Calculated properties

With RPBE, we obtain for the (110) surface of B1 LuN (10.1 Å thin film) an electron affinity of 2.02 eV.
Calculations on the (110) surface of Au$_{4}$Mn in I4/m, No. 87 (13.7 Å thin film) with r2SCAN yield a magnetic moment of 0.88 μB/atom.
Calculations on the (010) surface of NiPdSi$_{2}$ in Pmn2$_{1}$, No. 31 (5.3 Å thin film) with SevenNet-0 (machine-learned potential) yield a surface energy of 1.09 J/m2.
Calculations on the (010) surface of orthorhombic BaI$_{2}$ in Pnma, No. 62 (8.2 Å thin film) with PET-OMAD-S+D3(BJ) (machine-learned potential) yield a surface energy of 0.39 J/m2.
Calculations on the (11$\bar{2}$0) surface of ordered GaP$_{0.25}$As$_{0.75}$ in R3m, No. 160 (6.0 Å thin film) with PBE yield a calculated band gap of 0.38 eV. Experiment gives GaP0.25As0.75 (alloy, F-43m) a band gap of 1.72 eV (film, photoluminescence).
Calculations on a sheet of PdTa2S3Te3 with PBEsol yield a density of states within about 0.4 eV of the Fermi level of 0.252 states/eV per atom.
With r2SCAN, we obtain for Al$_{2}$As$_{2}$GaSb in F222, No. 22 a hole mass (harmonic mean over directions) of 0.178 m_e.
Calculations on GaO$_{3}$Sc in R3c, No. 161 with PBE (remark: doubtful: it includes the strain energy of another functional's geometry) yield an energy of mixing from Sc2O3 and Ga2O3 in the R-3c structure of 26.55 meV/atom.
With RPBE, we obtain for the (001) surface of MgO$_{2}$Sr in Pnma, No. 62 (17.1 Å thin film) an electron affinity of 2.63 eV.
With PBE+D3(BJ), we obtain for a neutral Al antisite on the Bi site in Al$_{2}$BiSb in P$\bar{4}$m2, No. 115 (32-atom host supercell, chemical potentials taken from the elemental phases) (remark: doubtful: it includes the strain energy of another functional's geometry) a formation energy of 1.50 eV.
Calculations on Cl substituting for S (site 1 of 4) in Zr3PtS4Te4 in Pm (1 in 8) with MACE-MPA-0 (machine-learned potential) (remark: doubtful: it includes the strain energy of another functional's geometry) yield a substitution energy of -0.65 eV.
With PBEsol, we obtain for the (100) surface of O$_{4}$SiTi in Cmmm, No. 65 (9.4 Å thin film) an electron affinity of 6.81 eV.